First-principles data

formula; symmetry; system; method; calculated band-gap energy [eV]; expt.
magnesium telluride (MgTe); No. 225; (110) slab, 16.7 Å film; PBE0@PBE; 1.83; bulk MgTe (phase not stated): band gap 3.6 eV
TlCsI₂; No. 164; -; HSE06@PBE; 3.57; -
low cristobalite (silica); -; -; HSE06+D3(BJ); 7.51; SiO2 (phase not stated): band gap 9.0 eV (300 K)
SnGeBi₄Te₈; No. 12; -; HSE06@PBE; 0.68; -
NbTiC; No. 156; (112̄0) slab, 6.1 Å film; r2SCAN; 0.00; -
MoNbS₄; -; 2D sheet; PBE; 0.00; -
BiSbSeTe₂; No. 160; 2D sheet, 3 layers; r2SCAN; 0.41; -
rutile germanium dioxide; -; (101) slab, 12.1 Å film; HSE06@PBE; 3.63; bulk GeO2 (rutile, P42/mnm): band gap 4.68 eV (10 K, optical absorption)